Compound & Symmetry & System & Functional & Remark & Result & experiment \\
\hline
Ga3Li & Pm-3m & -2.4% biaxial strain in the (111) plane & PET-OMAD-S (machine-learned potential) & - & atomic volume 16 Å³/atom & - \\
BiSbSeTe$_{2}$ & - & freestanding sheet & rSCAN & - & CBM effective mass 0.11 mₑ & - \\
Ge$_{2}$Si & I$\bar{4}$m2, tetragonal & ε$_{biax}$ = +2% in the (110) plane & r2SCAN meta-GGA & - & atomic volume 22 Å³/atom & - \\
CaMgAsI & Pmm2, orthorhombic & ε$_{biax}$ = +1% in the (001) plane & DFT (PBEsol) & - & d$_{max}$ from I to its first coordination shell 3.134 Å; strain component in the direction normal to (001) -1.440 % & - \\
GeWO$_{5}$ & Pmma, orthorhombic & uniaxially strained by +0.5% along [100] & DFT (PBE) & doubtful & density of states within about 0.4 eV of the Fermi energy 0.174 states/eV per atom & - \\
TlAlSb$_{2}$ & P$\bar{4}$m2, tetragonal & - & DFT (PBE) & without LO-TO splitting & highest Γ-point phonon frequency 288 cm⁻¹ & - \\
MoSSe & P$\bar{6}$m2, hexagonal & - & PBE+D3(BJ) & - & formation energy per atom -0.8 eV per atom & - \\
Mg$_{2}$CdZn$_{3}$O$_{6}$ & Cm, monoclinic & - & r2SCAN meta-GGA & - & atomic volume 12 Å³/atom & - \\
Na$_{2}$ClBr & R$\bar{3}$m, rhombohedral & ε$_{biax}$ = -1% in the (10$\bar{1}$0) plane & DFT (PBE) & - & static ε$_{r}$ 7 & - \\
bismuth vanadate (BiVO$_{4}$) & P4/nbm, tetragonal & uniaxially strained by +2.4% along [100] & DFT (PBEsol) & - & atomic volume 13 Å³/atom & unstrained BiVO4 (Pbcn): volume = 13.44 Å³/atom (diffraction) \\
Rb$_{3}$HoV$_{2}$O$_{8}$ & P$\bar{3}$m1, trigonal & - & PBE+U & - & formation energy per atom -2.7 eV per atom & - \\
Mo$_{2}$STe$_{3}$ & Imm2, orthorhombic & +1% biaxial strain parallel to (010), zero out-of-plane strain & rev-vdW-DF2 & - & CBM effective mass 0.64 mₑ & - \\
La$_{2}$Mn$_{3}$AuSi$_{4}$ & P$\bar{4}$m2, tetragonal & ε$_{biax}$ = +1% in the (001) plane & DFT-LDA & - & strain component in the direction normal to (001) -1.329 % & - \\
Ta$_{2}$Nb$_{5}$VN$_{8}$ & P3m1, trigonal & external pressure of 12 GPa & DFT (PBEsol) & - & density of states within about 0.4 eV of the Fermi energy 0.369 states/eV per atom & - \\
B3 magnesium oxide & - & fixed ZnO cell & DFT (PBEsol) & - & Hill shear modulus 45.70 GPa; isotropic Young's modulus in the Voigt–Reuss–Hill (VRH) scheme 122.3 GPa; C$_{11}$ 151.6 GPa; C$_{12}$ 113.8 GPa; C$_{44}$ 81.29 GPa & unstrained MgO (Fm-3m): shear modulus = 131 GPa, Young's modulus = 300 GPa (298 K) \\
Rb$_{2}$ScTa$_{2}$O$_{8}$ & P4/mmm, tetragonal & fixed Cs$_{2}$ScTa$_{2}$O$_{8}$ cell & DFT (PBE) & - & density of states within about 0.4 eV of the Fermi energy 0.368 states/eV per atom & - \\